DFT results

HfK2O3 (space group Cmcm, #63); r²SCAN; density 4.76 g/cm³; energy above competing phases 5 meV/atom; cohesive energy 5.48 eV/atom
NdTaO4 (neodymium orthotantalate) (space group Cmc2_1, #36); r²SCAN (remark: without LO-TO splitting); highest zone-center phonon frequency 830 cm⁻¹
Mg2Li2PN (space group R-3m, #166); r2SCAN+rVV10; net magnetic moment 0.00 μB per atom
HgBC4N4 (space group R-3); r²SCAN; density 1.59 g/cm³; energy above competing phases 629 meV/atom; cohesive energy 5.28 eV/atom
BiBr (bismuth(I) bromide) (space group Cmcm, #63); r²SCAN; volume 36.6 Å³ per atom [lab value: BiBr (C2/m): volume = 33.90 Å³/atom (diffraction)]
La2GaSiH3 (space group Amm2); r²SCAN; density 5.62 g/cm³; cohesive energy 3.93 eV/atom; states at Fermi level 0.096 per eV per atom
LiBH4 (space group I-4); rev-vdW-DF2; volume 8.4 Å³ per atom
InHg (space group P4/mmm, #123); r²SCAN; volume 25.5 Å³ per atom [lab value: InHg (R-3m): volume = 24.34 Å³/atom (diffraction)]